Q: What does HSE06 give for Fe2Co3NiPd2 in P-1?
A: The magnetic moment is 1.71 μ_B/atom.

Q: What does HSE12 give for delta-Pd2Al3?
A: The density of states within about 0.4 eV of the Fermi energy is 0.182 states/eV per atom.

Task: estimate the r2SCAN result for molybdenum substituting for silicon in Cr3Si-type Nb3Si (1 in 8).
Answer: substitution energy 0.99 eV

Task: estimate the HSE06 result for a neutral nitrogen vacancy in Ti2GeN in R-3m (28-atom cell, from the pure elements) (remark: doubtful: it includes the strain energy of another functional's geometry).
Answer: ΔEf 4.03 eV

Task: estimate the PBEsol result for a (100) slab of Pd4AgSn (about 8 Å thick (on the ordered crystal's own axes), with Au for the outermost Pd) (remark: doubtful).
Answer: density of states within about 0.2 eV of the Fermi energy 0.345 states/eV per atom

Task: estimate the TM result for the (110) surface of Ru2RhNi2Al5 in P4mm (8.4 Å film) (remark: doubtful: it includes the strain energy of another functional's geometry).
Answer: surface energy 2.41 J/m²

Task: estimate the HSE06+BSE result for a BaSe2S(100) slab in P-421m (3.5 Å film).
Answer: binding energy Eb of the lowest-energy direct exciton 1.274 eV and excitation energy of the lowest-lying bright excitonic state 0.997 eV

Task: estimate the PBEsol result for a Ti2TaNi(110) slab in P4/mmm (6.3 Å film).
Answer: E_vac − EF 4.37 eV

Q: What does optPBE-vdW give for the (100) surface of In4AlP4As in I-4m2 (6.2 Å film) (remark: doubtful: it includes the strain energy of another functional's geometry)?
A: The surface energy is 0.76 J/m².

Task: estimate the PET-MAD-S 1.6 (machine-learned potential) result for an Y5RhAu4(110) slab in P4/mmm (9.9 Å film).
Answer: surface energy 1.07 J/m²

Q: What does r2SCAN give for BaAu2P4 in Fddd?
A: The lattice parameter a is 6.458 Å, the cell parameter along the b axis is 9.066 Å and the lattice constant c is 22.29 Å.
Experimentally, it has a = 6.517, b = 8.867, c = 21.844 Å (293 K, diffraction, on the paper's own axes).

Q: What does HSEsol give for ordered K0.8Na0.2At in R-3m?
A: The calculated band gap is 3.59 eV.

Task: estimate the PBEsol result for V substituting for Nb (next to 2 Au and 12 Nb) in Nb3Au2 in I4/mmm (1 in 15).
Answer: density of states within about 0.4 eV of the Fermi energy 0.666 states/eV per atom

Q: What does r2SCAN give for a neutral Ni vacancy (next to 2 Ag, 1 Au, 3 In and 4 Ni) in Ni6AuAg3In2 in P3m1 (36-atom cell)?
A: The density of states within about 0.4 eV of the Fermi energy is 0.969 states/eV per atom.

Q: What does r2SCAN give for P substituting for N in Ti3AuN in Cmcm (1 in 6)?
A: The lattice parameter a is 3.151 Å, the cell parameter along the b axis is 10.90 Å, the lattice constant c is 8.499 Å, the average of the 6 shortest interatomic distances from the doping site is 2.322 Å and the volume change per atom is 3.453 %.

Task: estimate the PBEsol result for a ScCuGe(10-10) slab in P-62m (11.1 Å film).
Answer: surface energy 1.87 J/m²

Q: What does r2SCAN give for Ag2ZnGeS4 in Pmn21?
A: The formation energy is -0.49 eV/atom.
Experimentally, Ag2ZnGeS4 (phase not stated) has a formation enthalpy of -0.5816 eV/atom (298.15 K, from equilibrium with GeS, Ge and ZnS, extrapolated from about 500 K, EMF of galvanic cells).

Task: estimate the r²SCAN+SOC result for a neutral palladium antisite on the hafnium site in HfPdNiAl in P-3m1 (32-atom cell, from the pure elements) (remark: doubtful: it includes the strain energy of another functional's geometry).
Answer: ΔEf 2.00 eV

Q: What does HSE06 give for ScZr2Zn3 in P4/mmm?
A: The mean atomic volume is 18.6 Å^3/atom.

Q: What does MS-PBEl give for Ca2PtAl3 in P63/mmc?
A: The density of states within about 0.4 eV of the Fermi energy is 0.337 states/eV per atom.

Task: estimate the r²SCAN+SOC result for a neutral zirconium vacancy (site 1 of 2) in ordered Hf0.5Zr0.5C in P-3m1 (36-atom cell).
Answer: density of states within about 0.4 eV of the Fermi energy 0.282 states/eV per atom

Q: What does HSE06 give for Ge substituting for P in LiHAlPO5 in P-1 (1 in 4)?
A: The calculated widest DOS gap near the Fermi level EF is 5.214 eV, the calculated energy of the lowest unoccupied state relative to the highest occupied state is 1.921 eV, the total spin moment per cell is 1 μ_B and the largest on-site spin moment is 0.766 μ_B.

Task: estimate the r2SCAN result for the (311) surface of VPt3 in Pm-3m (4.7 Å film).
Answer: density of states within about 0.2 eV of the Fermi energy 0.814 states/eV per atom, spin polarization near EF 34.65 % and largest on-site spin moment 1.451 μ_B

Q: What does r2SCAN give for a neutral fluorine vacancy in BaSnF6 in Fm-3m (32-atom cell)?
A: The total spin moment per cell is 1.001 μ_B and the largest on-site spin moment is 0.367 μ_B.

Task: estimate the WC result for germanium substituting for gallium (next to 6 Ga, 3 Rh, 4 Ru and 1 Sc) in ScRu2RhGa4 in R-3m (1 in 16).
Answer: density of states within about 0.4 eV of the Fermi energy 0.354 states/eV per atom

Q: What does PBEsol give for a NiAuIn2(10-10) slab in P-3m1 (3.6 Å film)?
A: The surface energy is 0.95 J/m².

Q: What does vdW-DF-C09 give for germanium substituting for arsenic in ordered AlP0.5As0.5 in P-6m2 (1 in 9) (remark: doubtful: it includes the strain energy of another functional's geometry)?
A: The substitution energy is 1.02 eV.

Task: estimate the rev-vdW-DF2 result for a two-dimensional crystal of ZrSe5 in Cmcm (1 layer) (remark: doubtful).
Answer: E_vac − EF 5.21 eV

Task: estimate the r²SCAN+rVV10 result for a Mg6Si2N(111) slab in Fm-3m (19.5 Å film).
Answer: density of states within about 0.2 eV of the Fermi energy 0.301 states/eV per atom

Q: What does SOGGA give for a Ti2Co3Si(10-10) slab in P63/mmc (4.1 Å film)?
A: The E_vac − EF is 4.10 eV.

Task: estimate the r2SCAN result for a (110) slab of Sr2Au2Bi (about 14 Å thick (on the ordered crystal's own axes), with La for the outermost Sr) (remark: doubtful).
Answer: E_vac − EF 2.86 eV

Q: What does r2SCAN give for a Ti3Ru3Ni2Al2(010) slab in Amm2 (6.2 Å film)?
A: The surface energy is 2.36 J/m².